Calculated properties

InS (indium monosulfide) (Pnnm, no. 58) | HSE06 | calculated direct band gap: 2.55 eV; vs experiment: smallest direct gap 2.58 eV (orthorhombic, single crystal, 10 K, optical absorption)
Mg2Zn2Te3I2 (I-4m2, no. 119) | r2SCAN+rVV10 | calculated density: 4.53 g/cm3 | decomposition energy (negative if stable): 35 meV per atom | atomisation energy per atom: 2.77 eV per atom
KTiO(NO3)3 (P2_1, no. 4) | r2SCAN | ε_∞: 2.70
VFe2Al3 (P-3m1, no. 164), (11-22) facet | r2SCAN | surface energy σ: 2.08 J m-2
Hf2RhIr (Cmcm, no. 63), gap: HSE06 | Meep, on r2SCAN | two-pitch best-focus delta of the mask: 6.8 nm | image contrast of the mask's dense lines: 93.4 %
Zn2Ge5N8 (Pmn2_1, no. 31), temperature: 300, mass of: Zn, mass: 9.0 | Boltzmann equation in the hybrid HSE06, with Zn's mass set to 9 | wave-like tunneling fraction of κ_L at room temperature from the HSE06 Boltzmann transport equation with one element's atomic mass altered: 0.27 % | four-phonon scattering fraction for heat-carrying phonons at room temperature (BTE, HSE06, one element's mass changed): 1.7 % | Λ_50% of κ_L accumulation (300 K, BTE, HSE06, one element's mass changed): 447.0 nm | a-axis phonon thermal conductivity κ_ph at room temperature from HSE06 Boltzmann transport with one element's mass artificially changed: 79.34 W/mK | BTE-calculated LTC along the b axis at room temperature using the HSE06 hybrid functional with one element assigned a different mass: 49.47 W/mK | lattice thermal conductivity along the c axis at room temperature (BTE, HSE06) with the atomic mass of one element altered: 91.80 W/mK
Ca2PtO4 (Pbam, no. 55), temperature: 300 | Boltzmann equation in PET-MAD, on a structure that the potential relaxed and DFT didn't | direction-averaged lattice thermal conductivity at room temperature from the phonon BTE with a machine-learning interatomic potential: 15.99 W/mK | highest principal lattice thermal conductivity at room temperature from the Peierls–Boltzmann equation with a machine-learned force field: 28.65 W/mK | lattice thermal conductivity along the least conductive direction at room temperature (BTE, machine-learned potential): 7.81 W/mK | lattice thermal conductivity anisotropy ratio κ_max/κ_min at room temperature (BTE, machine-learned potential): 3.67 | average isotopically pure lattice thermal conductivity at room temperature (BTE, machine-learning potential): 16.16 W/mK | average phonon linewidth-to-frequency ratio at room temperature from the Boltzmann transport equation with a machine-learned interatomic potential: 1.21 %
Na4Bi3 (Pmmm, no. 47) | vdW-DF3-opt2 | average volume per atom: 28.2 Å³ per atom
Co3RuBe16Al3Si (R3m) | r2SCAN | average volume per atom: 8.8 Å³ per atom
Pd2GeAs (Pmn2_1, no. 31) | r2SCAN | average volume per atom: 16.6 Å³ per atom
LaCdPO (R-3m, no. 166), temperature: 300 | Boltzmann equation in PET-MAD, on a structure that the potential relaxed and DFT didn't | coherence (tunnelling) conductivity normalised to total κ_L at room temperature (BTE, MLIP force constants): 3.38 % | four-phonon scattering fraction for heat-carrying phonons at room temperature (BTE, MLIP): 10.5 % | phonon mean-free-path at a normalised accumulated thermal conductivity of 0.5 at room temperature (Peierls–Boltzmann equation, ML interatomic potential): 35.9 nm | BTE-calculated a-axis lattice thermal conductivity κ_L at room temperature using a machine learning potential (MLP): 4.85 W/mK | lattice thermal conductivity κ_b at room temperature from BTE calculations with an ML potential: 4.85 W/mK | lattice contribution to the c-axis thermal conductivity at room temperature from Boltzmann transport theory with a machine learning potential (MLP): 2.92 W/mK
CsYCoS3 (Cmcm, no. 63) | r2SCAN+rVV10 | average volume per atom: 26.4 Å³ per atom